[r2SCAN+rVV10] CNb2Sn MAX phase: B0 = 176 GPa; vs experimental value: bulk modulus = 180 GPa (211 MAX phase, hexagonal, powder, 300 K, high-pressure synchrotron XRD in DAC)
[DFT-r2SCAN] delta-NNb: rigidity modulus μ of the isotropic aggregate = 132 GPa, tensile modulus (isotropic) = 349 GPa, isotropic Poisson ratio ν = 0.321, C11 = 701 GPa, C33 = 701 GPa, C44 = 75.0 GPa; vs experimental value: shear modulus = 165 GPa (Voigt average of elastic constants measured by neutron scattering), Young's modulus = 400 GPa (sound velocity), Poisson's ratio = 0.26 (sound velocity), C11 = 608 GPa (295 K, neutron scattering), C44 = 117 GPa (295 K, neutron scattering)
[DFT-PBE] shcherbinaite (O5V2): length of lattice vector a = 3.567 Å, unit-cell edge length b = 11.511 Å, cell length c = 4.914 Å; vs experimental value: a = 3.545, b = 11.498, c = 4.345 Å (diffraction, on the paper's own axes)
[LAK] ZnTe in F-43m: mean atomic volume = 30.1 A^3/atom; vs experimental value: volume = 28.22 Å³/atom (diffraction)
[OFR2] orthorhombic Ca2Ge: length of lattice vector a = 7.598 Å, unit-cell edge length b = 4.790 Å, cell length c = 8.952 Å; vs experimental value: a = 7.734, b = 4.834, c = 9.069 Å (diffraction, on the paper's own axes)
[DFT-PBE] Th3P4-type La3S4: mean atomic volume = 23.9 A^3/atom; vs experimental value: volume = 23.76 Å³/atom (diffraction)
[PBE+D3] B6Pr in Pm-3m, no. 221 (remark: 4f levels left out): calculated band-gap energy = 0.00 eV
[HSE06+D3] La10OSe14 in I41/acd, no. 142: heat of formation = -2.48 eV atom⁻¹
[optB86b-vdW] AsClHg3S4 in P63mc, no. 186: length of lattice vector a = 7.522 Å, cell length c = 8.941 Å; vs experimental value: a = 7.451, c = 9.003 Å (hexagonal)
[DFT-HSE06] rock-salt LaN in Fm-3m: length of lattice vector a = 5.288 Å; vs experimental value: a = 5.293 Å (rocksalt (NaCl))
[PBEsol, harmonic, on the crystal relaxed again in that] orthorhombic Sb2Se3 (remark: without LO-TO splitting): highest Γ-point phonon frequency = 215 cm-1; vs experimental value: highest zone-centre phonon = 213.3 cm⁻¹ (orthorhombic Pbnm, single crystal, Raman spectroscopy)
[RPBE] alpha-NbO2 in I41/a, no. 88: rigidity modulus μ of the isotropic aggregate = 76.9 GPa, tensile modulus (isotropic) = 203 GPa, isotropic Poisson ratio ν = 0.321, C11 = 295 GPa, C12 = 126 GPa, C13 = 137 GPa; vs experimental value: shear modulus = 97.7 GPa (tetragonal, 298 K, Hill average from single-crystal constants, ultrasonic pulse), Poisson's ratio = 0.319 (tetragonal, 296 K, Hill average from single-crystal constants, ultrasonic pulse), C11 = 433 GPa (single crystal, 293 K), C12 = 93 GPa (low-temperature phase (distorted rutile), at low temperature), C13 = 171 GPa (low-temperature phase (distorted rutile), single crystal, low temperature)
[OFR2] Ge3Ti5 in P63/mcm, no. 193: net magnetic moment μ = 0.00 Bohr magnetons per atom
[DFT-PBE] AuCu3-type LaPd3: heat of formation = -0.80 eV atom⁻¹
[DFT-HSE06] Cs2CdSn3Se8 in P212121: calculated band-gap energy = 2.33 eV; vs experimental value: band gap = 2.16 eV (orthorhombic)
[HSEsol] tremolite (Ca2H2Mg5O24Si8): electronic dielectric constant = 2.59